Simulation summary

LiAlSiGeO₆ [C2, no. 5] by MS2 -> calculated band gap E_g 4.44 eV
Zn₄Te₂SSe [Amm2, no. 38] by PBEsol -> calculated band gap E_g 0.85 eV
γ-gallium selenide, free-standing 2D crystal, number of layers: 2 by HSE06@PBE -> calculated band gap E_g 2.21 eV [measured: GaSe (R3m): band gap = 2.3 eV (film, doped, 3 layers, 77 K, Scanning tunnelling spectroscopy)]
zinc blende mercury telluride, (110) surface plane, d_slab = 13.8 Å by HSE06 -> calculated band gap E_g 0.92 eV [measured: bulk HgTe (F-43m): band gap = 0 eV (a semimetal, at an unstated temperature)]
TiSiC₂ [R3m, no. 160], (11-20) surface plane, d_slab = 9.5 Å by HSE06 -> calculated band gap E_g 1.55 eV
chalcopyrite silver gallium selenide by r2SCAN0 -> calculated band gap E_g 2.28 eV [measured: band gap = 1.8 eV]
Ni₂GeSi [P2₁, no. 4], (001) surface plane, d_slab = 13.7 Å by LDA -> calculated band gap E_g 0.00 eV
zirconia, (001) thin film, thickness ≈ 8 Å by HSE06@PBE -> calculated band gap E_g 4.97 eV
Hf₂NiCu [Amm2, no. 38] by WC -> calculated band gap E_g 0.00 eV
BaSrCl₄ [P4/mmm, no. 123] by PBE -> calculated band gap E_g 5.17 eV
orthorhombic Ag2SO4 [Fddd], (010) surface, 5.7 Å film by HSE06@PBE -> calculated band gap E_g 3.14 eV [measured: Ag2SO4 (Fddd): optical gap = 3.86 eV (at room temperature, by diffuse reflectance, on a polycrystalline sample)]
Zn3GaAlN4 [Cc] by PBEsol -> calculated band gap E_g 0.92 eV
MgAl5 [C2/m], (010) surface, 4.4 Å film by PBEsol -> calculated band gap E_g 0.00 eV
SnSb₂Te₄ [R-3m, no. 166], free-standing 2D crystal, 1 ML by LDA -> calculated band gap E_g 0.70 eV
Cr₂I₂ClBr₃, free-standing 2D crystal by PBE -> calculated band gap E_g 1.33 eV
α-PbF2 [Pnma], (001) surface, 15.3 Å film by HSE06@PBE -> calculated band gap E_g 5.62 eV [measured: bulk PbF2 (CaF2 type, Fm-3m): band gap = 5.0 eV (approximate)]
HZO [Pmmn, no. 59], (010) surface plane, d_slab = 7.1 Å by HSE06@PBE -> calculated band gap E_g 5.41 eV
Na₃HF₂ [C2/m, no. 12], (100) surface plane, d_slab = 5.0 Å by HSE06@PBE -> calculated band gap E_g 4.14 eV
Ta₆GeSi [Pm-3, no. 200] by r2SCAN -> calculated band gap E_g 0.00 eV
AgBiPI [R3m], (11-20) surface, 8.1 Å film by HSE06 -> calculated band gap E_g 1.18 eV
B1 thallium chloride by HSE06 -> calculated band gap E_g 2.96 eV [measured: TlCl (Pm-3m): band gap = 3.22 eV (indirect)]
InBiPCl [R3m], sheet, 1 layer by r2SCAN+D3(BJ) -> calculated band gap E_g 0.00 eV
NaGe₂N₃ [Cmc2₁, no. 36], (110) surface plane, d_slab = 10.1 Å by HSE06@PBE -> calculated band gap E_g 3.13 eV
In₂TeS [Pmn2₁, no. 31] by HSE06 (remark: doubtful: the k-points may have missed a band edge, or a crossing of bands) -> calculated band gap E_g 0.97 eV
quaternary Heusler VFeCoSi, (110) surface plane, d_slab = 6.0 Å by PBE -> calculated band gap E_g 0.00 eV
rhombohedral indium oxide by PBEsol -> calculated band gap E_g 1.35 eV [measured: optical gap = 3.08 eV (rhombohedral (corundum-type), from the matched diffraction card and hexagonal indexing, powder, UV-visible absorption)]
B1 hafnium nitride, (001) surface plane, d_slab = 8.9 Å by WC -> calculated band gap E_g 0.00 eV [measured: bulk HfN (Fm-3m): band gap = 0 eV (a metal, no gap)]
zinc blende indium phosphide [F-43m, no. 216], (110) surface plane, d_slab = 10.4 Å by HSE06@PBE -> calculated band gap E_g 1.69 eV [measured: bulk InP (zincblende, F-43m): band gap = 1.34 eV (300 K)]
Ag2AlGaTe4 [I-4] by HSE06@PBE -> calculated band gap E_g 1.34 eV
ScSbSe₂Te [R3m, no. 160] by PBE+D3(BJ) -> calculated band gap E_g 0.51 eV
rock-salt ZrN [Fm-3m], (001) surface, 15.9 Å film by PBE -> calculated band gap E_g 0.00 eV [measured: bulk ZrN (NaCl type, Fm-3m): band gap = 0 eV (a metal, no gap)]
ST12 silicon by HSE06@PBE -> calculated band gap E_g 1.73 eV [measured: Si (Fd-3m): band gap = 1.11 eV (300 K)]